PBEsol gives NbScLi<sub>4</sub>N<sub>4</sub> (space group P2/m) (under uniaxial strain of -3% in the [100] direction, other dimensions fixed) a calculated E<sub>g</sub>^dir of 1.058 eV.
PBEsol gives magnesiochromite (magnesium chromite) (-2.4% uniaxial deformation along [111]) (remark: not the ground state) a calculated electronic band gap of 0.70 eV. Measurements on MgCr2O4 (Fd-3m) find a band gap of 3.47 eV (nanostructure, UV-vis absorbance).
PBEsol gives SnLiS<sub>3</sub> (space group P4mm) a density of electronic states g(E) within roughly 0.2 eV on either side of the Fermi level of 0.335 states/eV per atom.
PBEsol gives CuAgPd<sub>2</sub> (space group Fm-3m) (remark: doubtful) a density of electronic states g(E) within roughly 0.2 eV on either side of the Fermi level of 0.546 states/eV per atom.
PBE predicts that PbGeSSe (space group Pmm2) has a V/N of 26.7 Å³ per atom.
PBE gives 3C-aluminum nitride a one-third of the trace of the high-frequency dielectric tensor of 4.624, a polarization-averaged long-wavelength refractive index of 2.150 and a birefringence Δn (n<sub>e</sub> − n<sub>o</sub>) of 0.000. Experimentally, it has an electronic permittivity of 4.2 (zinc blende). Experimentally, AlN (phase not stated) has a refractive index of 2.2 (visible light).
r2SCAN+D4 gives alpha-LiH<sub>2</sub>N (space group I-4) a conduction-band effective mass of 0.56 m_e.
revPBE+D3 predicts that hexagonal Rb3Sb (space group P63/mmc) (-4.5% uniaxial strain along [1-100], other dimensions held) (remark: without LO-TO splitting) has a highest Γ-point phonon frequency of 96 cm-1.
PBE predicts that Ga<sub>3</sub>InPAs<sub>3</sub> (space group Pmm2) (+1.5% uniaxial deformation along [010]) has a V/N of 24.6 Å³ per atom.
LDA predicts that Al<sub>4</sub>P<sub>3</sub>As (space group Amm2) (biaxially strained by -1.2% in the (001) plane) (remark: without LO-TO splitting) has a highest Γ-point phonon frequency of 437 cm-1.
PBE predicts that NiPd (space group R-3m) (starting from the R-3m structure) has an a-axis length of 2.690 Å, a lattice parameter c of 25.54 Å, a mass density of 10.28 g cm⁻³, an average nearest-neighbor distance ⟨d<sub>NN</sub>⟩ of 2.536 Å and a smallest separation between any palladium atom and another atom of 2.632 Å.
r²SCAN gives TaNbVN3 (space group P3m1) (+1.5% uniaxial strain along [0001]) (remark: doubtful) a density of electronic states g(E) within roughly 0.2 eV on either side of the Fermi level of 0.072 states/eV per atom.
r²SCAN predicts that GaSbP<sub>2</sub> (space group P3m1) has a calculated electronic band gap of 0.00 eV.
PBE gives Tl2Cd2CuO6 (space group I4/mmm) a density of electronic states g(E) within roughly 0.4 eV on either side of the Fermi level of 0.123 states/eV per atom.
PBEsol gives TiHf<sub>3</sub>O<sub>8</sub> (space group Amm2) (remark: doubtful) a conduction-band effective mass of 1.41 m_e.
PBE predicts that a 2D form of GeSSe (in the unit cell of SnSSe) has a calculated electronic band gap of 0.32 eV.